Computed values

MgSc2Se4 (I-42m) / DD-r²SCANH / theoretical direct gap Eg,dir 3.789 eV [expt.: MgSc2Se4 (Fd-3m): optical gap = 2.3 eV (a weak edge, below a stronger one near 2.8 eV, at 295 K, from a Tauc plot of absorption, on a powder)]
CaGeP2 (I-42d) / M11 / theoretical direct gap Eg,dir 6.125 eV
Ag2SiS3 (Cc, #9), under 8 GPa / HSE06 / theoretical direct gap Eg,dir 3.020 eV
In2Ga3P5 (R3m, #160) / r²SCAN50 / theoretical direct gap Eg,dir 4.035 eV [expt.: Ga0.6In0.4P (alloy, F-43m): band gap = 1.85 eV (approximate; 30-35 nm film made by In ion implantation of GaP(111) and annealing)]
beta-MoSi2 (P6222), +5.4% shear strain between [1-100] and [0001] / HSE06 / theoretical direct gap Eg,dir 1.077 eV / E_strain 19.75 meV per atom / shearing stress 8.887 GPa
In6AlAs6P (R3m, #160) / HSE06 / theoretical direct gap Eg,dir 0.669 eV
4H-ZnS (P6_3mc, #186) / DD-r²SCANH / theoretical direct gap Eg,dir 3.772 eV [expt.: band gap = 3.85 eV (4H)]
Ca2Al2Se5 (P-3m1, #164) / M06-SX / theoretical direct gap Eg,dir 2.067 eV
SrPbSO6 (P312, #149) / HSE06 / theoretical direct gap Eg,dir 3.292 eV
InAlPSb (P222_1, #17), constrained to the InAlAsSb lattice / r2SCAN / theoretical direct gap Eg,dir 0.553 eV
tetragonal PbTiO3 (P4mm), +1% biaxial strain in the (100) plane / HISS / theoretical direct gap Eg,dir 4.434 eV
ZnO (P3m1), +2.4% biaxial strain in the (0001) plane / GW (G0W0@HSE06) / theoretical direct gap Eg,dir 2.862 eV [expt.: unstrained ZnO (hexagonal, P63mc): band gap = 3.3 eV]